cubic perovskite PbSnO₃ in Pm3̄m | DFT (PBEsol) | volume: 14 Å³ per atom; vs experiment: PbSnO3 (Fd-3m): volume 15.39 Å³/atom (diffraction)